DFT results

- SnCu (P21/m): optPBE-vdW volume 19 Å³/atom [expt.: SnCu (P63/mmc): volume = 19.33 Å³/atom (diffraction)]
- AuC2N3 (Cmcm): r2SCAN+D3(BJ) volume 14 Å³/atom
- InAl2Y3N6 (C2/m): PBEsol volume 12 Å³/atom
- Al3C (R-3m): AM05 volume 13 Å³/atom
- BiSb3In4O12 (Pm): r2SCAN volume 14 Å³/atom
- Ga2Sr3S6 (I4/mmm): SevenNet-0 (machine-learned potential) volume 24 Å³/atom
- indium(II) sulfide (R-3m), under biaxial strain of -2% in the (0001) plane: PET-OMAD-S+D3(BJ) (machine-learned potential) volume 24 Å³/atom [expt.: unstrained InS (Pnnm): volume = 23.29 Å³/atom (diffraction)]
- ordered Ge0.75Si0.25 (P-6m2): PET-MAD-S 1.6 (machine-learned potential) volume 22 Å³/atom
- InNi3 (Pm-3m), -1.2% strain applied along the [001] axis: r2SCAN volume 13 Å³/atom
- ZnCdMg2Te4 (P-4m2), under an applied pressure of 1.5 GPa: rSCAN volume 32 Å³/atom
- RbScSbH (P3m1): r2SCAN0 volume 31 Å³/atom
- Pt3TaMg2 (P4/mmm): r2SCAN volume 16 Å³/atom
- Hf2SnSe6 (P-3m1): rVV10 volume 26 Å³/atom
- Sn7Ge4Si (P3m1): PET-OMat-S (machine-learned potential) volume 31 Å³/atom
- ScPtCuIn (F-43m): r2SCAN volume 17 Å³/atom
- InRe (P6/mmm): AM05 volume 20 Å³/atom
- Zr2Al3 (P4/m): HSE06 volume 19 Å³/atom
- ZnSiAs2 (R3m): HSE06 volume 22 Å³/atom
- ZrIrCu (Cmcm), at 15 GPa: SevenNet-0 (machine-learned potential) volume 15 Å³/atom
- WTaN2 (Pmn21): r2SCAN volume 12 Å³/atom
- hafnium diantimonide (I4/mmm): LAK volume 24 Å³/atom [expt.: HfSb2 (Pnnm): volume = 24.00 Å³/atom (diffraction)]
- SnHf2S2Se4 (P3m1), +1% strain applied along the [11-20] axis: rVV10 volume 25 Å³/atom
- ScZr2MgN (P4/mmm): PET-OMat-S (machine-learned potential) volume 18 Å³/atom
- Mo2Sc4AsTe (Cmmm): SG4 volume 20 Å³/atom